{"formula": "Sn3V2O8", "case": "sheet, +3.6% biaxial strain in its plane", "xc": "HSEsol", "calculated smallest direct gap [eV]": 3.163}
{"formula": "gallium phosphide (GaP)", "case": "free-standing 2D crystal, in the unit cell of GaAs", "xc": "PBE", "remark": "doubtful: the gap is so narrow that the bands may be crossed or inverted", "calculated smallest direct gap [eV]": 1.028}
{"formula": "tetragonal strontium titanium lead oxide (Sr2TiPbO6)", "sg": "No. 123", "xc": "SCAN", "calculated smallest direct gap [eV]": 1.404}
{"formula": "Ba2OS", "sg": "P3m1", "xc": "HSE06", "calculated smallest direct gap [eV]": 3.756}
{"formula": "rhombohedral titanium nickel aluminum antimonide (Ti2Ni2AlSb)", "sg": "No. 160", "case": "(0001) biaxial strain, ε = -0.8%", "xc": "PBEsol", "calculated smallest direct gap [eV]": 0.468}
{"formula": "orthorhombic Ga2PAs", "sg": "No. 31", "case": "+2% biaxial strain in (001), no Poisson relaxation", "experimental value": "GaP0.5As0.5 (alloy, F-43m): smallest direct gap = 2.04 eV (polycrystal, 1e+17 carriers per cm³, 300 K, electroreflectance)", "xc": "GW (G₀W₀@PBE)", "calculated smallest direct gap [eV]": 1.490}
{"formula": "trigonal indium gallium telluride (InGa3Te4)", "sg": "No. 156", "xc": "rev-vdW-DF2", "calculated smallest direct gap [eV]": 0.158}
{"formula": "SnZn3Hf4O12", "sg": "Im-3", "xc": "mBJ", "calculated smallest direct gap [eV]": 4.768}
{"formula": "β-Ga2O3", "sg": "No. 12", "case": "(001) biaxial strain, ε = -1.2%", "experimental value": "unstrained Ga2O3 (β, C2/m): smallest direct gap = 4.9 eV (ARPES)", "xc": "HSE06@PBE", "calculated smallest direct gap [eV]": 4.182}
{"formula": "MgZnSc4O8", "sg": "F-43m", "case": "+1.2% uniaxial strain along [001]", "xc": "GLLB-SC", "calculated smallest direct gap [eV]": 6.524}
{"formula": "zinc-blende SiGe", "xc": "HSEsol", "calculated smallest direct gap [eV]": 2.427}
{"formula": "cubic perovskite LaAlO3", "case": "uniaxial strain ε = +1% along [110]", "experimental value": "unstrained LaAlO3 (perovskite, R-3c): band gap = 5.6 eV", "xc": "PBEsol", "calculated smallest direct gap [eV]": 3.413}
{"formula": "monoclinic HfGeO4", "sg": "No. 12", "xc": "PBE", "calculated smallest direct gap [eV]": 3.793}
{"formula": "Cd3Sn2MgO6", "sg": "P4mm", "xc": "r2SCAN", "calculated smallest direct gap [eV]": 0.822}
{"formula": "CaMgAsI", "sg": "Pmm2", "xc": "HSE06", "calculated smallest direct gap [eV]": 2.142}
{"formula": "trigonal gallium aluminum nitride (Ga2AlN3)", "sg": "No. 156", "case": "17% unlike-species pairs, P3m1 ordering", "experimental value": "Ga2AlN3 (alloy, P63mc): band gap = 4.09 eV (film, photoluminescence peak)", "xc": "optB88-vdW", "calculated smallest direct gap [eV]": 2.479}
{"formula": "monoclinic HgIn2As2Br2", "sg": "No. 5", "xc": "PBE", "calculated smallest direct gap [eV]": 1.406}
{"formula": "trigonal cadmium tin sulfide (CdSnS2)", "sg": "No. 156", "xc": "GLLB-SC", "calculated smallest direct gap [eV]": 2.064}
{"formula": "monoclinic Ge2SiN4", "sg": "No. 11", "case": "uniaxial strain ε = -1% along [100]", "xc": "HSE06@PBE", "calculated smallest direct gap [eV]": 4.348}
{"formula": "wurtzite ZnSe", "experimental value": "band gap = 2.83 eV (wurtzite)", "xc": "AM05", "calculated smallest direct gap [eV]": 1.374}
{"formula": "tetragonal PbTiO3", "sg": "P4mm", "case": "at 4 GPa", "xc": "PBE", "calculated smallest direct gap [eV]": 2.194}
{"formula": "rutile SnO2", "case": "(110) biaxial strain, ε = +1.2%", "experimental value": "unstrained SnO2 (rutile, P42/mnm): band gap = 3.7 eV (0 K)", "xc": "PBEsol", "calculated smallest direct gap [eV]": 0.773}
{"formula": "SnSi7C8", "sg": "Cm", "case": "+3% shear strain between [001] and [010]", "xc": "r2SCAN", "calculated smallest direct gap [eV]": 2.015}
{"formula": "rhombohedral scandium indium gallium oxide (ScInGa2O6)", "sg": "No. 146", "case": "+3% biaxial strain in (0001), no Poisson relaxation", "xc": "mBJ", "calculated smallest direct gap [eV]": 3.955}